According to HSE06@PBE, orthorhombic Sb4Se3Te3 in Pmn2_1 (+1% isotropic strain within the (010) plane) has a calculated Eg (direct) of 0.759 eV. According to SCAN, orthorhombic LaTaN2O in Fmmm has a calculated Eg (direct) of 1.080 eV. Experimentally, LaTaN2O (alloy, Imma) has a band gap of 2.0 eV (optical measurement). At the r2SCAN level, monoclinic GeSiO4 in Cc (+0.8% isotropic strain within the (001) plane) shows a calculated Eg (direct) of 4.749 eV. At the HSE06@PBE level, SnGeO4 in P21212 shows a calculated Eg (direct) of 2.650 eV. At the PBE level, Cd3HgTe4 in P-43m shows a calculated Eg (direct) of 0.333 eV. In experiments on Cd0.75Hg0.25Te (alloy, F-43m), the optical gap is 1.03 eV (film, electrodeposited, annealed at 300 C, optical absorption). According to HSE06@PBE, tetragonal GeSi5N8 in I-4 has a calculated Eg (direct) of 5.216 eV. At the HSE03 level, wurtzite AlN in P63mc shows a calculated Eg (direct) of 5.304 eV. In the lab, it shows a band gap of 6.2 eV (2H, 300 K). At the HSE06@PBE level, rhombohedral In2S3 in R-3m (+2% axial strain in the [1-100] direction) shows a calculated Eg (direct) of 1.704 eV. Experiment gives unstrained In2S3 (β, tetragonal, spinel type, I41/amd) a smallest direct gap of 2.03 eV. At the HSE06@PBE level, trigonal GeSi3C4 in P3m1 (+0.75% axial strain in the [0001] direction) shows a calculated Eg (direct) of 4.347 eV. According to r²SCANh, orthorhombic ZnSnPSb in I2_12_12_1 (at the lattice parameters of ZnSnPAs) has a calculated Eg (direct) of 0.801 eV. At the PBE0@PBE level, 2H-SiC in P6_3mc (-1% axial strain in the [11-20] direction) shows a calculated Eg (direct) of 5.757 eV. When unstrained SiC (cubic, F-43m) is measured, the smallest direct gap is 6.0 eV (300 K). At the PBEsol level, trigonal ScInGa2O6 in P-3m1 (+2% isotropic strain within the (0001) plane) shows a calculated Eg (direct) of 2.226 eV. At the HSE06 level, tetragonal ScBiO2Se in I4mm shows a calculated Eg (direct) of 2.709 eV. According to PBE+D3, KAuS5 in Ibam has a calculated Eg (direct) of 1.747 eV. According to r²SCAN0, tetragonal ZrTiO4 in P-4m2 (under 10 GPa pressure) has a calculated Eg (direct) of 5.117 eV. Measurements on ZrTiO4 (alloy, Pbcn) at ambient pressure find a band gap of 3.65 eV (diffuse reflectance at room temperature). At the HSE06 level, CdZnSeTe in P3m1 (-1% biaxial strain in the (0001) plane) shows a calculated Eg (direct) of 0.420 eV.